Benchmark for eta-carbide Nb4Ni2C

Lattice constant a
- calculated, PBE: 11.73 Å
- experiment: 11.62 Å (eta (filled Ti2Ni type))
- experiment: 11.64 Å (powder)